Volume, by material and method

C10H22Cl2CuN2 (C2)
- calculated, r2SCAN+rVV10: 8.36 Å³/atom
- experiment: 8.95 Å³/atom (300 K, diffraction)

C6H8CoO4 (P2/c)
- calculated, r2SCAN+rVV10: 9.04 Å³/atom
- experiment: 9.47 Å³/atom (295 K, diffraction)

RbSmS2 (R-3m)
- calculated, MACE-MPA-0 (machine-learned potential): 29.14 Å³/atom
- calculated, r2SCAN meta-GGA: 28.66 Å³/atom
- calculated, GGA-PBEsol: 27.77 Å³/atom
- experiment: 28.34 Å³/atom (293 K, diffraction)

BaGe5 (Imma)
- calculated, r2SCAN meta-GGA: 23.82 Å³/atom
- calculated, GGA-PBEsol: 22.73 Å³/atom
- calculated, r2SCAN+rVV10: 23.31 Å³/atom
- experiment: 23.24 Å³/atom (293 K, diffraction)